Computed values

AlGa₂As₃ (I4̄m2) by GGA-PBEsol => elastic stiffness constant C33 108.5 GPa, elastic stiffness constant C44 53.47 GPa
cubic AlN (F4̄3m), (001)-plane biaxial strain: +0.8% by GGA-PBEsol => density 3.223 g/cm3, avg. NN distance rNN 1.900 Å, shortest N–neighbor distance in the first coordination shell 1.900 Å, longest N–X distance (X = first-shell neighbor) 1.900 Å, perpendicular strain ε⊥ along the (001) normal -0.902 % [experimental value: unstrained AlN (2H, P63mc): density = 3.26 g/cm³]
ZnHgSe₂ (P3m1) by GGA-PBE => average volume per atom 27.0 Å³/atom
Fe₄TaCa (F4̄3m) by MACE-MPA-0 (machine-learned potential) => modulus of rigidity (Hill average) 45.97 GPa, Hill-averaged Young's modulus 124.5 GPa, elastic stiffness constant C11 188.3 GPa, elastic stiffness constant C12 120.3 GPa, elastic stiffness constant C44 56.26 GPa
Li2CoMn3O8 (R3m) by PBEsol+U => net spin moment 0.43 μB per atom
cubic perovskite MgKF₃ (Pm3̄m), (110)-plane biaxial strain: -0.5% by MS2 => theoretical minimum direct band gap 7.827 eV
ZnMgTe₂ (R3m) by AM05 => theoretical minimum direct band gap 1.376 eV
PtVSi (P63/mmc), +1.5% biaxial strain in the (0001) plane by CHGNet 0.3.0 (machine-learned potential) => E_strain 1.893 meV atom⁻¹, mean in-plane stress σ∥ (positive = tensile) 1.683 GPa
TiVO4 (I-4m2), -1% biaxial strain in the (110) plane by GGA-PBE => theoretical VBM–CBM gap 0.00 eV
HfTiV2O8 (Cmm2), -2.4% uniaxial strain along [100] by GGA-PBE (remark: doubtful: the average over energy may be far from the value at the Fermi level itself, and can even change the other way) => spin polarisation of the electronic states near the Fermi level 94.48 %
GaAl₃N₄ (Pm3̄m), pressurized to 3 GPa by GGA-PBEsol (remark: without LO-TO splitting) => highest Γ-point phonon frequency 687 1/cm
SiGe (Pmm2), (001)-plane biaxial strain: +0.8% by GGA-PBE => average volume per atom 22.1 Å³/atom
double perovskite Ba2ScTaO6 (Fm-3m) by r²SCAN => density 7.061 g/cm3, avg. NN distance rNN 2.196 Å, unit cell dimension a 8.248 Å, avg. NN distance at the Sc site (6 neighbors) 2.123 Å [experimental value: a = 8.226 Å (powder, synchrotron X-ray diffraction)]
S (P3₂21) by vdW-DF-C09 => orientationally averaged effective hole mass (harmonic average) 1.506 m_e
B2 AlFe, +2% [001] uniaxial strain, lateral dimensions fixed by LDA => net spin moment 0.34 μB per atom
rock salt TaC by optB86b-vdW => elastic stiffness constant C44 178.3 GPa, νH 0.228, aggregate compressional wave velocity VP 6.630 km/s, isotropic aggregate VS 3.937 km/s, Debye temperature ΘD from the average sound velocity 581.2 K [experimental value: C44 = 153 GPa (B1, single crystal, ultrasonics), Poisson's ratio = 0.24 (face centered cubic), Debye temperature = 590 K (rock salt, powder, calorimetric, specific heat)]
In2Cu (Fm-3m) by GGA-PBEsol => density of states N(E) averaged over approximately EF ± 0.2 eV 0.332 states/eV per atom, average Fermi velocity 12.79 10⁵ m/s
orthorhombic ZnGeN2 (Pna21), +4.5% biaxial strain in the (001) plane, other dimensions held by HSE06@PBE => theoretical VBM–CBM gap 2.50 eV [experimental value: unstrained ZnGeN2 (orthorhombic, Pna21): band gap = 3.3 eV]
Co2ZnO3 (C2/m), spins ferromagnetic by GGA-PBE => largest single-site spin moment (m_max) 2.566 μ_B, density of states N(E) averaged over approximately EF ± 0.4 eV 0.637 states/eV per atom, spin polarisation of the electronic states near the Fermi level -87.67 %
TiSi₃O₈ (R3̄m), R3m-type order, 12% pairs of dissimilar atoms by PBE0 (remark: doubtful: it includes the strain energy of another functional's geometry) => energy relative to the R3m ordering with 50% unlike pairs 16.86 meV atom⁻¹
Li3NbS4 (P-43m), on the lattice of Li3CrS4 by PET-OMat-S (machine-learned potential) => bulk modulus K 16 GPa
SnSi₃ (P4̄m2), at the lattice parameters of GeSi₃ by GGA-PBEsol => wavenumber of the lowest-lying optical phonon at the Brillouin zone centre (negative if imaginary) 39.06 1/cm
cubic diamond (C), -3% [001] uniaxial strain, lateral dimensions fixed by LCBOP (force field) (remark: without LO-TO splitting) => highest Γ-point phonon frequency 1271 1/cm [experimental value: unstrained C (diamond, Fd-3m): highest zone-centre phonon = 1331 cm⁻¹ (Raman)]
ZnMg₃S₄ (Cm) by LDA => average volume per atom 21.5 Å³/atom
Al₂Mg (Fd3̄m), (001)-plane biaxial strain: +1.5% by MEAM (force field) => E_strain 2.133 meV atom⁻¹, mean in-plane stress σ∥ (positive = tensile) 1.179 GPa
TaLaSr₂O₆ (R3̄) by GGA-PBEsol => electron effective mass m* 0.67 m_e
SnSi₂Ge₃ (P3m1), ε_[0001] = -1%, uniaxial by GFN1-xTB (tight binding) => average volume per atom 24.5 Å³/atom
BiLi₅O (F4̄3m), pressurized to 2 GPa by GGA-PBEsol => orientationally averaged effective hole mass (harmonic average) 0.136 m_e
Mo₂Ti₂CN (I4̄m2) by GGA-PBE => average volume per atom 12.8 Å³/atom
Sr₂Br₃I (P6̄m2) by GGA-PBEsol (remark: doubtful: it includes the strain energy of another functional's geometry) => enthalpy of formation -1.98 eV per atom
Fe2PdMn (P3m1), -1% biaxial strain in the (0001) plane by SevenNet-l3i5 (machine-learned potential) (remark: not the ground state) => E_strain 7.304 meV atom⁻¹, mean in-plane stress σ∥ (positive = tensile) -10.91 GPa
V₂Be₂GeO₇ (P4̄2₁m) by r²SCAN => largest single-site spin moment (m_max) 1.820 μ_B